GGA-PBE gives C54-TiSi2 (100) (4.8-Å-thick slab) a mean density of states in a window of roughly ±0.2 eV centred on E_F of 0.631 states/eV per atom.
rev-vdW-DF2 predicts that TiZr3Hf4S16 [#164] has an electron effective mass of 0.58 m_0.
mBJ gives rutile-type SiO2 a computed largest spacing between adjacent energy levels near the Fermi level of 6.976 eV and a computed gap between the highest occupied and lowest unoccupied levels of 6.976 eV. In experiments on it, the optical gap is 8.75 eV (single crystal, 290 K, optical absorption threshold).
revPBE gives a neutral P-on-Ga antisite (next to 4 P) in Ga2PAs [#216] (32-atom supercell) a computed gap between the highest occupied and lowest unoccupied levels of 0.000 eV.
TPSS gives Br replacing Se in HgMg2S2Se [#156] (substitution level 1/4) (remark: doubtful: it includes the strain energy of another functional's geometry) a substitution energy of 0.49 eV.
SevenNet-l3i5 (machine-learned potential) gives the (001) facet of wilkmanite (Ni3Se4) (15.8-Å-thick slab) a surface energy γ of 0.66 J m-2.
LDA gives a sheet of PtNiS2 [R3m] (2 layers) a mean density of states in a window of roughly ±0.2 eV centred on E_F of 0.547 states/eV per atom.
GGA-PBEsol predicts that a neutral Al monovacancy in Al2CoRu [#225] (32-atom supercell) has a mean density of states in a window of roughly ±0.4 eV centred on E_F of 0.859 states/eV per atom.
revPBE+D3(BJ) gives Se substituting for Bi in Li3Bi [P63/mmc] (1 in 6) (remark: doubtful: it includes the strain energy of another functional's geometry) a substitution energy of -0.86 eV.
r²SCAN predicts that a two-dimensional structure of BiSbSeTe2 has a computed largest spacing between adjacent energy levels near the Fermi level of 0.945 eV and a computed gap between the highest occupied and lowest unoccupied levels of 0.945 eV.
r²SCAN+D3(BJ) predicts that P substituting for Se (site 2 of 3) in SnSSe [P3m1] (1 in 12) (remark: doubtful: the moment doesn't fit the electron count, so bands are partly filled on this k-mesh) has a total magnetization of the cell of 0.778 Bohr magnetons and a maximum site-projected spin moment of 0.146 Bohr magnetons.
LDA gives AlGaIn2P3Sb [#25] (remark: doubtful: it includes the strain energy of another functional's geometry) an excess enthalpy over a mechanical mixture of Pmm2 Ga3AlP3Sb and Pmm2 In3AlP3Sb of 3.731 meV per atom.
rev-vdW-DF2 predicts that Nb replacing Mo (next to 6 Se) in MoSeTe [#187] (substitution level 1/8) has a substitution energy of -0.89 eV.
LDA predicts that WNbC (11-20) [#156] (4.6-Å-thick slab) (remark: doubtful: it includes the strain energy of another functional's geometry) has a surface energy γ of 3.83 J m-2.
r²SCAN predicts that Sb substituting for Si (next to 6 Co, 1 Ir and 6 Si) in Co3IrSi4 [R3] (1 in 16) has a computed gap between the highest occupied and lowest unoccupied levels of 0.000 eV.
GGA-PBE predicts that HfO2 (100) [#29] (7.9-Å-thick slab) has an electron affinity (EA) of 2.88 eV. Experimentally, HfO2 (phase not stated) has an electron affinity of 2.5 eV.
GGA-PBE predicts that zinc-blende HgSe [#216] has a cell volume per atom of 30.8 A^3/atom. In experiments on it, the volume is 27.98 Å³/atom (diffraction).
SevenNet-0 (machine-learned potential) gives GaGdO3 [#12] a shear modulus (VRH average) of 40.02 GPa, a VRH-averaged elastic modulus E of 109.4 GPa, a Poisson's ratio from the Hill-averaged bulk and shear moduli of 0.367, an aggregate compressional wave velocity V_P of 5.421 km s⁻¹, a shear sound speed (polycrystalline) of 2.487 km s⁻¹ and an elastic-constant Debye temperature T_D of 345.3 K.
HSE predicts that a slab model of the (001) surface of CaO (approximately 14 Å thick, with Sr on the outermost Ca sites) has an electron affinity (EA) of 1.08 eV.
PW91 predicts that CuCo [#187] has a mean density of states in a window of roughly ±0.2 eV centred on E_F of 0.985 states/eV per atom, an average band velocity magnitude at E_F of 3.179 10⁵ m/s, a DOS spin polarization near E_F of -64.69 % and a maximum site-projected spin moment of 1.549 Bohr magnetons.
GGA-PBEsol predicts that Ge substituting for Sb in InAlSb2 [P-4m2] (1 in 16) has a lattice parameter along the a axis of 4.438 Å, a unit-cell parameter c of 6.366 Å, an average nearest-neighbor distance at the 4-coordinate dopant site of 2.551 Å and a per-atom volume change ΔV/V_0 of -1.370 %.
GGA-PBE predicts that the (010) surface of LaTaO4 [Cmc21] (15.0 Å film) has a surface energy γ of 0.67 J m-2.
MACE-MPA-0 (machine-learned potential) predicts that chalcopyrite BeSiAs2 (110) (11.3-Å-thick slab) has a surface energy γ of 0.82 J m-2.
GGA-PBE predicts that As substituting for Si in C40 NbSi2 [P6222] (5.56% As) has a lattice parameter along the a axis of 4.821 Å, a unit-cell parameter c of 6.625 Å, an average nearest-neighbor distance at the 14-coordinate dopant site of 2.895 Å and a per-atom volume change ΔV/V_0 of 0.567 %.
rSCAN predicts that CuZrSiAs [#129] has a mean density of states in a window of roughly ±0.4 eV centred on E_F of 0.173 states/eV per atom.
GGA-PBE gives Ga substituting for Si in ZnSiO3 [R32] (1 in 8) (remark: doubtful) a total magnetization of the cell of 0.218 Bohr magnetons and a maximum site-projected spin moment of 0.019 Bohr magnetons.
r²SCAN predicts that WTaSi4 (010) [#65] (4.0-Å-thick slab) has a work function Φ of 4.49 eV.
r²SCAN predicts that InNiPdSb (100) [#31] (5.5-Å-thick slab) has a mean density of states in a window of roughly ±0.2 eV centred on E_F of 0.562 states/eV per atom.
PET-OMAD-S (machine-learned potential) gives CsPbBr2Cl [P4/mmm] a formation energy from the elements of -1.44 eV per atom.
PW91 gives a two-dimensional structure of PbSe [#63] (number of layers: 1) an ionization potential (IP) of 4.48 eV.
GGA-PBE predicts that the (100) surface of PdF4 [I41md] (13.2 Å film) has an ionization potential (IP) of 8.60 eV.
r²SCAN predicts that CuAl [#166] (remark: doubtful: it includes the strain energy of another functional's geometry) has a formation energy from the elements of -0.12 eV per atom. Experiment gives CuAl (η2, C2/m) a formation enthalpy of -39.9 kJ/mol.